First-principles data

compound & symmetry & system & measured & functional & remark & result \\
\hline
Sn3Ge8Si & P3m1 & P substituting for Ge (site 4 of 8), 1 in 24 & - & DFT (r2SCAN) & - & computed energy separation between the highest filled and lowest empty states 0.000 eV \\
TaMnFeSn & F-43m & (110) surface, 8.6 Å film & - & PBEsol+DMFT & - & computed Eg 0.00 eV \\
Ag2 Se4 Ti1 Zn1 & C2 & - & - & hybrid DFT (HSE06) & - & lattice parameter a 8.480 Å; cell length b 11.28 Å; lattice constant c 5.995 Å; density ρ 5.281 g/cm³; ⟨dNN⟩ 2.473 Å; average distance from Ti to its 4 nearest neighbors 2.394 Å \\
Au2 In1 & I4/mmm & Pd_Au, site fraction 1/18 & - & hybrid DFT (HSE06) & - & substitution energy -0.80 eV \\
Nb1 O4 Sc1 & C2/m & (110) face, slab thickness = 11.1 Å & - & WC & - & VBM depth below vacuum 7.04 eV \\
chalcopyrite ZnGeP2 & I-42d & Ga substituting for Zn, 1 in 10 & undoped ZnGeP2 (I-42d): band gap 2.0 eV (single crystal, absorption edge and electroreflectance) & DFT-PBEsol & - & computed largest Eg near the Fermi energy 1.060 eV; computed energy separation between the highest filled and lowest empty states 0.000 eV \\
Ge2BiGaTe5 & R3m & neutral Bi interstitial, 36-atom cell & - & r2SCAN+rVV10 & - & max. displacement of host atoms 0.546 Å \\
Ir3 Mo1 Ti4 & I4/mmm & - & - & DFT (r2SCAN) & - & density of states within about 0.4 eV of the Fermi energy 0.577 states/eV per atom \\
Pb1 Se2 & Pa-3 & (110) face, slab thickness = 5.1 Å & - & hybrid DFT (HSE06) & - & computed Eg 1.82 eV \\
As2 Ga2 In1 Sb1 & Cm & (010) face, slab thickness = 10.5 Å & - & DFT (r2SCAN) & - & VBM depth below vacuum 5.03 eV \\
KNbO3 & Pm & Zr substituting for K, 1 in 6 & - & DFT-PBEsol & doubtful: the moment doesn't fit the electron count, so bands are partly filled on this k-mesh & computed largest Eg near the Fermi energy 2.249 eV; computed energy separation between the highest filled and lowest empty states 0.000 eV \\
ordered MoS1.5Se0.5 & R3m & neutral S_Se (site 1 of 2), 36 atoms per supercell, pure elements as reference & - & r2SCAN+D3(BJ) & - & E_f -0.55 eV \\
CsNa2SbSe4 & I-42m & P substituting for Se, 1 in 16 & - & hybrid DFT (HSE06) & - & lattice parameter a 7.687 Å; lattice constant c 9.339 Å; average distance from the dopant atom to the nearest neighboring atom 2.442 Å; ΔV_atom/V_atom 0.066 % \\
Co1 Hf3 Sb2 Zr3 & P-62m & - & - & DFT-PBEsol & - & density of states within about 0.4 eV of the Fermi energy 0.807 states/eV per atom; GH 77.40 GPa; E_Hill 194.0 GPa; c11 229.6 GPa; c12 90.83 GPa; c13 83.38 GPa \\
Sr6Pt2Pd & - & (10-10) film, about 13 Å thick (on the ordered crystal's own axes) & - & DFT (r2SCAN) & - & work function Φ 2.66 eV \\
As3 S1 Te4 Y8 & R-3m & neutral v_Te (site 1 of 2), supercell of 32 atoms & - & DFT (r2SCAN) & - & density of states within about 0.4 eV of the Fermi energy 0.391 states/eV per atom \\